DFT results

* ZnCu3S4 [P4mm]: rev-vdW-DF2 volume 19.1 Å³/atom
* LaYGa2O6 [R32]: GGA-PBE volume 11.8 Å³/atom
* Si2 Ti1 W1 [Pmc21, No. 26], -0.75% strain applied along the [010] axis: GGA-PBEsol volume 14.1 Å³/atom
* ZrTi3N4 [P4/mmm]: GGA-PBE volume 10.4 Å³/atom
* ordered Hf0.5Zr0.5N [Amm2, No. 38]: PET-OMat-S (machine-learned potential) volume 11.9 Å³/atom
* CdZnSSe [P3m1], +1.2% uniaxial strain along [0001]: PET-OMAD-S (machine-learned potential) volume 23.6 Å³/atom
* C4 Si1 Ta6 Ti1 [P-6m2, No. 187]: MACE-MPA-0 (machine-learned potential) volume 13.2 Å³/atom
* CuPt-ordered InP0.5As0.5: PBE+D3 volume 27.6 Å³/atom
* ordered In0.4Ga0.4Al0.2P [R3m, No. 160]: PET-OMat-S (machine-learned potential) volume 23.0 Å³/atom
* Ag1 Zr1 [R-3m, No. 166]: r2SCAN meta-GGA volume 20.0 Å³/atom; vs lab value: Ag1 Zr1 (P4/nmm): volume 19.85 Å³/atom (diffraction)
* ordered Ge1.5Si1.5N4 [Imm2, No. 44], (001)-plane biaxial strain: -1.5%: DFT-LDA volume 8.7 Å³/atom
* Ga3AsSb2 [I-4m2]: MACE-MPA-0+D3(BJ) (machine-learned potential) volume 26.7 Å³/atom
* Cd2 Mn1 O4 [Fmmm, No. 69], pressure: 2.5 GPa: GGA-PBEsol volume 11.1 Å³/atom
* ordered Ta0.5Nb0.5Ru [P4mm, No. 99], pressure: 2 GPa: r2SCAN meta-GGA volume 15.7 Å³/atom
* o-ZrRuP, -1% strain applied along the [001] axis: r2SCAN meta-GGA volume 15.2 Å³/atom
* Br6 Cs2 Se1 [Fm-3m, No. 225]: GGA-PBE volume 38.2 Å³/atom
* ordered W0.25Mo0.75 [R-3m, No. 166], +1.2% strain applied along the [1-100] axis: EAM (force field) volume 15.8 Å³/atom
* Co2 Ni1 Rh1 [P3m1, No. 156]: SevenNet-l3i5 (machine-learned potential) volume 11.9 Å³/atom
* rock-salt LaN [Fm-3m]: GGA-PBE volume 18.9 Å³/atom; vs lab value: volume 18.30 Å³/atom (diffraction)
* Cu2 S4 Sn1 Zn1 [I-4, No. 82], -2% strain applied along the [001] axis: GGA-PBEsol volume 19.4 Å³/atom; vs lab value: unstrained Cu2 S4 Sn1 Zn1 (I-4): volume 20.02 Å³/atom (293 K, diffraction)
* O2 Zr1 [Pbca, No. 61]: GGA-PBEsol volume 13.2 Å³/atom; vs lab value: O2 Zr1 (P21/c): volume 11.72 Å³/atom (diffraction)
* Co1 Ge1 Pt3 Si3 [Pm, No. 6]: PET-OMat-S (machine-learned potential) volume 14.8 Å³/atom
* Cr1 Hf1 N3 Zr1 [P3m1, No. 156]: PET-OMat-S (machine-learned potential) volume 10.8 Å³/atom
* KLiNb2O6 [R3]: MACE-MPA-0+D3(BJ) (machine-learned potential) volume 12.7 Å³/atom